First-principles data

Within PBE0, TlBiF4 (P21/m) is found to have a ΔHf of -2.25 eV/atom.
Within Boltzmann equation in r²SCAN+U, CaMg14VO16 (P4/mmm) is found to have a mean relative phonon linewidth at 300 K (BTE, r2SCAN+U) of 0.90 %.
The (001) surface of InZr2Te4 (P2/m) was studied in r2SCAN meta-GGA, where its surface energy equals 0.07 J/m².
BaGa2O(PO4)2 (C2) was studied in r²SCAN+U, where its net spin moment equals 0.00 μ_B/atom.
Within harmonic phonons in HSE06 (as a correction to r²SCAN's), moganite (SiO2) (C2/c) is found to have a mean phonon wavenumber at the HSE06 level of 566 cm⁻¹, a HSE06 zero-point energy of 105.3 meV/atom, a HSE06 frequency of the lowest cell-doubling zone-boundary mode (imaginary modes shown as negative) of 55 cm⁻¹, a maximum phonon frequency (HSE06) of 1264 cm⁻¹, a HSE06-calculated single-axis √⟨u²⟩ of O at T = 0 K of 0.0623 Å and a HSE06 mean force constant of O of 422 N/m.
niobium tetrachloride (NbCl4) (C2/m) was studied in r²SCAN+rVV10, where its lattice thermal conductivity κa at 300 K from r2SCAN BTE calculations equals 0.83 W/m-K, its component of the lattice thermal conductivity tensor along b at 300 K (DFT-r2SCAN, BTE) equals 6.68 W/m-K, its lattice thermal conductivity along the c axis at 300 K (BTE, r2SCAN) equals 0.88 W/m-K, its phonon MFP at 50% of cumulative κL at 300 K from the Boltzmann transport equation with r2SCAN equals 13.1 nm, its average lattice thermal conductivity κL at 300 K without isotope scattering (Boltzmann transport equation, r2SCAN) equals 2.80 W/m-K and its fractional four-phonon contribution to the inverse lifetime of heat-carrying phonons at 300 K from Boltzmann transport theory at the r2SCAN level equals 19.5 %.
Within r2SCAN meta-GGA, the (116) surface of MoNi5Cu2 (I4/mmm) (no spin) is found to have a surface energy of 2.26 J/m².
Ti4V3 (P21/m) was studied in r²SCAN, from the Fermi surface, where its directionally averaged Drude plasma energy equals 2.30 eV.
CuTaO3 (R-3c) was studied in HSE06 hybrid DFT, where its calculated band gap Eg equals 2.10 eV. Experimentally, CuTaO3 (R-3c) has a band gap of 2.23 eV (powder, diffuse reflectance).
SrMg2Zn4 (Immm) was studied in r2SCAN meta-GGA, where its net spin moment equals 0.00 μ_B/atom.
HfZrN (P3m1) was studied in r2SCAN meta-GGA, where its cell volume per atom equals 15.9 Å3/atom.
Sr3GeBr2 (C2/m) (temperature: 600, bands: hse06, carriers: holes, doping: 19) was studied in perturbation theory (r²SCAN), where its AMSET input high-frequency relative permittivity equals 7.0.
Within r2SCAN meta-GGA, CaGeN (P-3m1) is found to have a bulk elastic modulus of 76 GPa.
Within HSE06 hybrid DFT, Y2Sc2Ga2O (I4/mmm) is found to have a cell volume per atom of 20.4 Å3/atom.
Within r2SCAN meta-GGA, a (110)-oriented surface of MoGeSi (I4mm) is found to have a work function of 4.13 eV.
La2Rh6B (Fm-3m) was studied in r2SCAN meta-GGA, where its net spin moment equals 0.00 μ_B/atom.
In2TeSe4 (I4/m) was studied in r²SCAN+rVV10, where its lattice thermal conductivity κa at 300 K from r2SCAN BTE calculations equals 2.94 W/m-K, its component of the lattice thermal conductivity tensor along b at 300 K (DFT-r2SCAN, BTE) equals 2.94 W/m-K, its lattice thermal conductivity along the c axis at 300 K (BTE, r2SCAN) equals 3.94 W/m-K, its phonon MFP at 50% of cumulative κL at 300 K from the Boltzmann transport equation with r2SCAN equals 50.3 nm, its average lattice thermal conductivity κL at 300 K without isotope scattering (Boltzmann transport equation, r2SCAN) equals 3.31 W/m-K and its fractional four-phonon contribution to the inverse lifetime of heat-carrying phonons at 300 K from Boltzmann transport theory at the r2SCAN level equals 10.9 %.
Within r²SCAN+rVV10, CuAl2-type Ta2Ni is found to have a shear modulus of 102 GPa and an elastic modulus (E) of 267 GPa.
Within r²SCAN0, lanthanum oxyorthosilicate (La2SiO5) (P21/c) (remark: without LO-TO splitting) is found to have a highest Γ-point phonon frequency of 1027 cm⁻¹.
Within r²SCAN+rVV10, Ca4MnTe5 (I-4) is found to have a ΔHf of -1.37 eV/atom.
Cu2Ga2Se3S (C2) was studied in derived from AMSET without the carriers' screening of phonons (r²SCAN's bands fitted to HSE06's, with spin-orbit coupling), and from the phonons' Boltzmann equation (r²SCAN+rVV10), where its p-type zT_max at 600 K with κ_lat extrapolated from 300 K equals 0.311.
Within r2SCAN meta-GGA, Ag2CdSnTe4 (I-42m) is found to have a shear modulus of 13 GPa and an elastic modulus (E) of 36 GPa.
Fe3Co4 (I4/mmm) was studied in GGA-PBEsol, where its average phonon-limited current spin polarization equals 96 %, its largest phonon-limited transport spin polarisation along any direction equals 98 %, its magnitude of the average transport spin polarization (electron–phonon scattering only) equals 96 % and its e-ph-limited resistivity at 300 K, minimised over current direction equals 2.33 μΩ cm.
MgHfO3 (R-3) was studied in PBE0, of the electrons alone, at long wavelengths, where its optical anisotropy Δn equals 0.120 and its n equals 1.883.
Within r2SCAN meta-GGA, a (211)-oriented surface of cubic perovskite BaNbO3 is found to have a surface energy of 1.49 J/m².
Within revTPSS, tetrapalladium sulfide (Pd4S) (P-421c) is found to have a ΔHf of -0.17 eV/atom. Experimentally, it has a formation enthalpy of -67 kJ/mol, or -0.139 eV/atom (298 K).
Within r2SCAN meta-GGA, AgMgGaSe3 (I-42d) is found to have an ion-clamped dielectric constant of 6.17.
scheelite-type calcium selenate was studied in r2SCAN meta-GGA, where its electronic contribution to the dielectric constant from r2SCAN equals 3.10.
Ge4As2Te7 (R-3m) was studied in r²SCAN+D4, where its mass density equals 6.27 g/cm3 and its signed distance to the hull of all other phases (positive above) equals 47 meV/atom. When it is measured, the density is 6.3 g/cm³ (trigonal, X-ray density).
Within HSE06 hybrid DFT, Sc6ReO12 (R-3) is found to have a calculated Eg^dir of 1.77 eV and a calculated E_gap with SO coupling of 1.68 eV.
Within r2SCAN meta-GGA, PrZn2Ge2 (I4/mmm) is found to have a shear modulus of 18 GPa and an elastic modulus (E) of 51 GPa.
Ca3MgTe4 (R-3m) was studied in DD-r²SCANH with spin-orbit coupling, where its calculated band gap Eg equals 2.56 eV.